DFT (r2SCAN) gives Fe replacing Mo (Fe$_{\mathrm{Mo}}$) (site 2 of 2) in Mo2 O9 Zn3 (P2$_1$/m) (1 out of 4) a calculated widest gap near the Fermi level of 1.557 eV and a calculated gap between filled and empty levels of 1.557 eV.
DD-RSH-CAM gives Ge replacing Bi (Ge$_{\mathrm{Bi}}$) in Bi6 O12 Te1 (R$\bar{3}$) (16.7% Ge substitution) a calculated widest gap near the Fermi level of 2.661 eV, a calculated gap between filled and empty levels of 2.661 eV, a net spin moment of the cell of 1 μB and a largest spin moment on one atom of 0.379 μB.
HSE06+D3(BJ) gives the neutral Li self-interstitial (Li$_{\mathrm{i}}$) in H1 Li1 O1 (P4/nmm) (simulation box of 48 atoms) a calculated widest gap near the Fermi level of 5.918 eV and a calculated gap between filled and empty levels of 0.000 eV.
DD-r2SCANH gives Se replacing S (Se$_{\mathrm{S}}$) (site 1 of 3) in Cu1 S7 Si1 Y3 (P6$_3$) (1 out of 28) a calculated widest gap near the Fermi level of 3.004 eV and a calculated gap between filled and empty levels of 3.004 eV.
hybrid DFT (HSE06) predicts that ordered CdS$_{0.5}$Se$_{0.5}$ (I$\bar{4}$2d) has a calculated widest gap near the Fermi level of 1.744 eV and a calculated gap between filled and empty levels of 1.744 eV.
hybrid DFT (HSE06) predicts that Pb replacing In (Pb$_{\mathrm{In}}$) (site 1 of 5) in ordered In$_{0.625}$Ga$_{0.375}$P (P1) (1 out of 10) has a calculated widest gap near the Fermi level of 1.029 eV and a calculated gap between filled and empty levels of 0.000 eV.
DD-RSH-CAM gives α-UH2O4 a calculated widest gap near the Fermi level of 5.904 eV and a calculated gap between filled and empty levels of 5.904 eV.
HSE06+D3(BJ) predicts that I replacing Se (I$_{\mathrm{Se}}$) (site 5 of 6) in ordered Ga$_{0.875}$Al$_{0.125}$Te$_{0.25}$Se$_{0.75}$ (P3m1) (1 out of 18) (remark: doubtful) has a calculated widest gap near the Fermi level of 1.307 eV.
Measurements on undoped BaTiO3 (P4mm) find a band gap of 3.4 eV. hybrid DFT (HSE06) gives Mg replacing Ti (Mg$_{\mathrm{Ti}}$) in tetragonal perovskite BaTiO$_3$ (12.5% Mg substitution) a calculated widest gap near the Fermi level of 3.113 eV, a calculated gap between filled and empty levels of 0.000 eV, a net spin moment of the cell of 1.997 μB and a largest spin moment on one atom of 0.213 μB.
hybrid DFT (HSE06) predicts that Li2 Nb1 Se4 V1 (P$\bar{6}$m2) has a calculated widest gap near the Fermi level of 0.475 eV and a calculated gap between filled and empty levels of 0.475 eV.
GFN1-xTB (tight binding) gives a neutral Si-on-Ge antisite in GeSi11 (R3) (48-atom cell) a calculated widest gap near the Fermi level of 0.427 eV and a calculated gap between filled and empty levels of 0.427 eV.
DFT (r2SCAN) gives Al1 As1 Ga2 P2 (P3m1) a calculated widest gap near the Fermi level of 1.637 eV and a calculated gap between filled and empty levels of 1.637 eV.
In the lab, undoped GeO2 (rutile, P42/mnm) shows a band gap of 4.6 eV (single crystal, spectroscopic ellipsometry). MS1 predicts that Sn substituting for Ge in rutile GeO2 (P42/mnm) (1 in 16) has a calculated widest gap near the Fermi level of 2.122 eV and a calculated gap between filled and empty levels of 2.122 eV.
When undoped Cu2HgSnSe4 (tetragonal, I-42m) is measured, the band gap is 0.17 eV. hybrid DFT (HSE06) gives Ru substituting for Sn in stannite Cu2HgSnSe4 (I-42m) (1 in 5) a calculated widest gap near the Fermi level of 0.726 eV, a calculated gap between filled and empty levels of 0.726 eV, a net spin moment of the cell of 0.000 μB and a largest spin moment on one atom of 0.002 μB.
LC-ωPBE predicts that chalcopyrite-type CuPN$_2$ has a calculated widest gap near the Fermi level of 8.489 eV and a calculated gap between filled and empty levels of 8.489 eV.
SCAN0 predicts that a neutral Se monovacancy (V$_{\mathrm{Se}}$) in O2 Rb5 Rh1 Se1 (P4/mmm) (simulation box of 36 atoms) has a calculated widest gap near the Fermi level of 1.916 eV, a calculated gap between filled and empty levels of 1.075 eV, a net spin moment of the cell of 8 μB and a largest spin moment on one atom of 1.507 μB.